DFT results

In experiments on NbC (Fm-3m), the C44 is 150 GPa (rock salt, single crystal). Within revTPSS, rock salt NbC is found to have a C33 of 710 GPa, a C44 of 171 GPa and a C66 of 171 GPa.
When NiF2 (P42/mnm) is measured, the C33 is 220.8 GPa (300 K, ultrasonic pulse superposition), the C44 is 46.5 GPa (300 K, ultrasonic pulse superposition) and the C66 is 99.4 GPa (300 K, ultrasonic pulse superposition). Within BLYP, rutile NiF2 (space group No. 136) is found to have a C33 of 190 GPa, a C44 of 38.9 GPa and a C66 of 81.0 GPa.
Experiment gives SnS2 (P-3m1) a C33 of 39 GPa (2H (also labelled 1T), trigonal berndtite, single crystal, 295 K, rho*v_L^2 from time-domain Brillouin scattering velocity). Within vdW-DF-cx, 2H-SnS2 is found to have a C33 of 25.8 GPa, a C44 of 10.0 GPa and a C66 of 46.4 GPa.
Within r2SCAN0, triclinic CuWO4 (space group P-1) is found to have a C33 of 212 GPa, a C44 of 85.2 GPa and a C66 of 78.9 GPa.
Experimentally, Rh (Fm-3m) has a C44 of 184 GPa (fcc, 300 K). Within B3LYP, Rh is found to have a C33 of 401 GPa, a C44 of 159 GPa and a C66 of 159 GPa.
As measured, CeB6 (Pm-3m) has a C44 of 79 GPa (CsCl-type). CeB6 (space group No. 221) was studied in optB88-vdW, where its C33 equals 474 GPa, its C44 equals 78.9 GPa and its C66 equals 78.9 GPa.
Within HSE, rutile-type CoF2 is found to have a C33 of 201 GPa, a C44 of 39.4 GPa and a C66 of 86.2 GPa.
Experimentally, CaF2 (Fm-3m) has a C44 of 33.8 GPa (fluorite, single crystal, 295.5 K, adiabatic) and a C66 of 33.8 GPa (fluorite, single crystal). cubic CaF2 was studied in RPBE, where its C33 equals 139 GPa, its C44 equals 22.8 GPa and its C66 equals 22.8 GPa.